First-principles data

At the r²SCAN+D4 level, Li₂BiO₂(OH) in Pm, #6 shows a volume of 12 Å³/atom.
According to r²SCAN, ScTi₂N₃ in Immm, #71 has a volume of 10 Å³/atom.
At the r²SCAN level, BaGe₃ in P6₃/mmc, #194 shows a volume of 26 Å³/atom.
According to r²SCAN, Na4LiMg2AlF12 in R3 has a volume of 11 Å³/atom.
According to r²SCAN+rVV10, ZrGeTe₃Se in Pnma, #62 has a volume of 29 Å³/atom.
According to r²SCAN+rVV10, NaAgAl₂Cl₈ in I4̄, #82 has a volume of 24 Å³/atom.
According to r²SCAN+rVV10, Ta2HS4 in P-6m2 has a volume of 17 Å³/atom.
According to r²SCAN+D3, TaAs₂S₂ in R3m, #160 has a volume of 21 Å³/atom.
At the r²SCAN+rVV10 level, MgBeGeSe₄ in I4̄, #82 shows a volume of 23 Å³/atom.
At the r²SCAN level, LiMgNiIn in F-43m shows a volume of 16 Å³/atom.
According to r²SCAN, Ca2MgSi2O7 in P-421m has a volume of 13 Å³/atom. Experimentally, Ca2MgSi2O7 (P-421m) has a volume of 12.81 Å³/atom (diffraction).
At the r²SCAN+rVV10 level, zinc-blende CaTe (NM calculation) shows a volume of 44 Å³/atom. Experimentally, CaTe (Fm-3m) has a volume of 31.93 Å³/atom (diffraction).
At the r²SCAN level, AgNbS₂ in P6₃/mmc, #194 shows a volume of 19 Å³/atom.
According to r²SCAN+rVV10, stannite-type Cu₂HgGeS₄ has a volume of 20 Å³/atom. When Cu2HgGeS4 (I-42m) is measured, the volume is 19.84 Å³/atom (diffraction).
At the r²SCAN level, ScAl(BO3)2 in R-3 shows a volume of 9 Å³/atom.
According to PBEsol, BaZrCl₆ in R3̄, #148 has a volume of 30 Å³/atom.
According to r²SCAN, LiYAsH in P-6m2 has a volume of 15 Å³/atom.
According to r²SCAN, V₂CS in P6₃/mmc, #194 has a volume of 11 Å³/atom.
At the r²SCAN level, chalcopyrite MgGeP₂ shows a volume of 22 Å³/atom.
According to r²SCAN, TiSb₂ in I4/mcm, #140 has a volume of 22 Å³/atom. Experimentally, it has a volume of 21.42 Å³/atom (293 K, diffraction).
According to PBE, ScZrHg in I4mm, #107 has a volume of 22 Å³/atom.
At the r²SCAN level, LuAlF6 in R-3 shows a volume of 14 Å³/atom.
According to r²SCAN, SnClF in Aem2, #39 has a volume of 22 Å³/atom. Experimentally, SnClF (Pnma) has a volume of 22.59 Å³/atom (diffraction).
According to r²SCAN+rVV10, TlTaBr₅Cl₃ in P1̄, #2 has a volume of 29 Å³/atom.
At the r²SCAN level, AgHg in P6̄m2, #187 shows a volume of 20 Å³/atom.
At the r²SCAN level, V₂O₅ in C2, #5 shows a volume of 13 Å³/atom. In experiments on V2O5 (Pmmn), the volume is 12.65 Å³/atom (diffraction).
At the r²SCAN level, B4 MgS shows a volume of 23 Å³/atom. As measured, MgS (Fm-3m) has a volume of 17.61 Å³/atom (diffraction).
According to r²SCAN+rVV10, Cs₂PbSnBr₆ in Fm3̄m, #225 has a volume of 40 Å³/atom.
According to r²SCAN, YNbCo₄B₄ in P4/mmm, #123 has a volume of 11 Å³/atom.
According to r²SCAN, AuBe5-type ZrCu₅ has a volume of 13 Å³/atom.
According to r²SCAN+rVV10, chalcopyrite CuGaTe₂ in I4̄2d, #122 has a volume of 27 Å³/atom.
At the PBE level, CaOs2Si2 in I4/mmm shows a volume of 17 Å³/atom.